First-principles data

HSE12s run on A15 AuZr3 finished: calculated band gap = 0.00 eV [lab value: band gap = 0 eV (a metal, no gap)]
HSE run on dolomite MgCaC2O6, uniaxial strain ε = +0.8% along [11-20] finished: calculated band gap = 7.20 eV
r²SCAN run on Cs2CdGeTe4 (I-42m) finished: calculated band gap = 1.08 eV
HSE run on Zr4PdSi4 (C2/m) finished: calculated band gap = 0.00 eV